First-principles data

formula; symmetry; system; lab value; method; remark; result
epsilon-Hf3N2; -; -; -; DFT (r2SCAN); -; room-temperature resistivity 29.4 uOhm cm
α-SnO; P4/nmm, #129; temperature: 300; -; HSE06+D3; -; "τ_4ph⁻¹/τ_tot⁻¹ for heat-carrying phonons at T = 300 K (HSE06, Boltzmann equation) 4.9 %; phonon mean-free-path at a normalised accumulated thermal conductivity of 0.5 at 300 K (Peierls–Boltzmann equation, HSE06) 28.6 nm"
hexagonal Y6Sr2BaO12; P-6, #174; -; -; DFT (r2SCAN); -; "r2SCAN full-QHA average linear CTE at 300 K 10.2 ppm/K; r²SCAN fraction of the positive part of CTE(300 K) compensated by modes with γi < 0 0.00 %"
Mg2MnWO6; R3; (0001) surface; -; r2SCAN+U; may be polar; surface energy γ 1.05 J/m^2
monoclinic TaBiCaO5; P21, #4; (001) surface plane; -; DFT (r2SCAN); -; surface energy γ 0.67 J/m^2
Mg2Ir6B; Fm-3m; wavelength: 633, thickness: 10; -; PBEsol, from the optical spectrum; -; free-carrier plasma frequency ωp 4.43 eV
KLaSe2; R-3m; -; -; DFT (r2SCAN); -; "crystal density 4.30 g/cm³; energy relative to competing phases -123 meV/atom; energy of cohesion 4.57 eV atom⁻¹"
rhombohedral MgB9N; R-3m, #166; -; -; r2SCAN with the gap of HSE06, with independent particles; -; "maximum principal long-wavelength index of refraction 2.68; single-oscillator energy E0 6.6 eV"
orthorhombic CrRb2O3; Cmce, #64; -; -; DFT (r2SCAN); -; formation energy per atom -2.02 eV atom⁻¹
tetragonal TaNiO4; I41md, #109; -; -; r2SCAN with the gap of HSE06, with independent particles; -; "film extinction coefficient at 193 nm 1.47; real part of the film's complex refractive index at 193 nm 2.33"
orthorhombic RuSi2; Cmce, #64; -; -; MPB, on r2SCAN with the gap of HSE06; the shortest wavelength that was tried; lower wavelength bound of a waveguide's anomalous-dispersion regime 1229 nm
Li2BaSi; Pmmn; -; -; r2SCAN, from the Fermi surface; -; average plasma frequency 0.79 eV
hexagonal Sr3CoC3N3; P63/m, #176; -; -; DFT (r2SCAN); -; "κph,a (300 K, r2SCAN BTE) 1.81 W/(m·K); b-axis κl at T = 300 K obtained by solving the BTE with the r²SCAN functional 1.81 W/(m·K); κL,c(300 K) from DFT (r2SCAN) + phonon BTE 3.26 W/(m·K); cutoff MFP giving half of the total lattice thermal conductivity at 300 K by the BTE with the r2SCAN meta-GGA 25.3 nm; Tr(κL)/3 of the isotopically pure material at 300 K (BTE, r2SCAN functional) 2.30 W/(m·K); four-phonon scattering fraction for heat-carrying modes at 300 K from the Boltzmann transport equation with r2SCAN 28.4 %"
tetragonal RuMg8; I4/mmm, #139; -; -; DFT (r2SCAN); -; mean atomic volume 20.2 Å^3/atom
monoclinic ScBi2S4Cl; C2/m, #12; -; -; r2SCAN+rVV10; -; "cutoff MFP giving half of the total lattice thermal conductivity at 300 K by the BTE with the r2SCAN meta-GGA 6.8 nm; Tr(κL)/3 of the isotopically pure material at 300 K (BTE, r2SCAN functional) 1.69 W/(m·K); four-phonon scattering fraction for heat-carrying modes at 300 K from the Boltzmann transport equation with r2SCAN 15.3 %; largest eigenvalue of κ_lat (r2SCAN, phonon BTE, T = 300 K) 2.68 W/(m·K)"
tetragonal BeZnTe2; I-42d, #122; -; -; r2SCAN+rVV10; -; mean atomic volume 25.1 Å^3/atom
tetragonal HfBa2O4; I4/mmm, #139; -; -; a learned potential, harmonic, on a structure that the potential relaxed and DFT didn't; -; "lowest Γ-point optical phonon frequency from a machine-learned potential (negative if imaginary) 91 cm-1; ML-potential frequency of the top Gamma-point phonon excluding the LO shift 558 cm-1; MLIP-predicted frequency of the softest cell-doubling mode (negative for an unstable mode) 48 cm-1; frequency of the most unstable phonon mode with a machine-learned interatomic potential (negative, or 0 if all modes are stable) 0 cm-1; phonon ω_max (MLIP) 813 cm-1; average phonon frequency from a machine-learning interatomic potential 259 cm-1"
hexagonal ReNbSi; P-62m, #189; -; -; DFT (r2SCAN); -; mean atomic volume 14.8 Å^3/atom
hexagonal MnCsH3; P63/mmc, #194; (10-10) surface plane; -; DFT (r2SCAN); -; E_vac − E_VBM 2.31 eV
tetragonal HfSiO4; I41/amd, #141; -; thermal conductivity = 13.3 W/(m K) (polycrystal, 97.6% dense, 303 K, laser flash and hot disk); DFT (r2SCAN); -; "κph,a (300 K, r2SCAN BTE) 19.33 W/(m·K); b-axis κl at T = 300 K obtained by solving the BTE with the r²SCAN functional 19.33 W/(m·K); κL,c(300 K) from DFT (r2SCAN) + phonon BTE 22.20 W/(m·K); cutoff MFP giving half of the total lattice thermal conductivity at 300 K by the BTE with the r2SCAN meta-GGA 88.6 nm; Tr(κL)/3 of the isotopically pure material at 300 K (BTE, r2SCAN functional) 20.42 W/(m·K); four-phonon scattering fraction for heat-carrying modes at 300 K from the Boltzmann transport equation with r2SCAN 3.0 %"
orthorhombic PdNa2P; Cmcm, #63; -; -; DFT (PBEsol); -; "G 18 GPa; modulus of elasticity in tension 47 GPa"
rhombohedral ordered Ba0.75Ca0.25O; R-3c, #167; -; -; DFT (r2SCAN); -; theoretical minimum direct energy gap 1.99 eV
tetragonal ZnWTi; P4/nmm, #129; -; -; DFT (r2SCAN); -; mean atomic volume 15.7 Å^3/atom
tetragonal Fe3B; I-4, #82; (321) surface plane; -; DFT (r2SCAN); -; surface energy γ 2.60 J/m^2